NiPS (P213): calculated and measured properties

Lattice constant a. Experiment gives 5.544 Å. Calculations give 5.551 Å with PBE.

Volume. Measurements give 14.16 Å³/atom (diffraction). Calculations give 14.17 Å³/atom with r²SCAN and 14.26 Å³/atom with PBE.